Simulation summary

Within DFT-PBEsol, ordered Sn0.5Ge0.25Si0.25O2 (Cmm2) is found to have a volume of 10 Å³ per atom.
Within PET-OMat-S (machine-learned potential), MgZnNI (R3m) is found to have a volume of 17 Å³ per atom.
Within DFT (LDA), ordered Si0.5Ge0.5 (P3m1) is found to have a volume of 21 Å³ per atom.
Within PET-OMAD-S+D3(BJ) (machine-learned potential), ordered Ba0.5Sr0.5TiO3 (I4mm) is found to have a volume of 12 Å³ per atom.
Hf2Ti3VN6 (Cm) was studied in DFT (r2SCAN), where its volume equals 10 Å³ per atom.
Within DFT (LDA), SnIn4Ag3 (Pm) (+2% uniaxial strain along [001]) is found to have a volume of 22 Å³ per atom.
When Sn (Fd-3m) is measured, the volume is 34.19 Å³/atom (diffraction). alpha-tin was studied in GFN1-xTB (tight binding), where its volume equals 34 Å³ per atom.
Within PET-MAD-S 1.6 (machine-learned potential), Sn3CSi (R3m) is found to have a volume of 23 Å³ per atom.
TaTi2HfSi4 (Pmmm) (at 12 GPa) was studied in MACE-MPA-0 (machine-learned potential), where its volume equals 14 Å³ per atom.
ordered GaP0.4As0.6 (I-4m2) (+0.5% uniaxial strain along [100]) was studied in DFT-PBE, where its volume equals 23 Å³ per atom.
Ni4CoFe5 (P2/m) (-0.5% biaxial strain in the (001) plane) was studied in PET-OMat-S (machine-learned potential), where its volume equals 11 Å³ per atom.
Within CHGNet 0.3.0+D3(BJ) (machine-learned potential), ScCa2PO6 (I4/m) is found to have a volume of 11 Å³ per atom.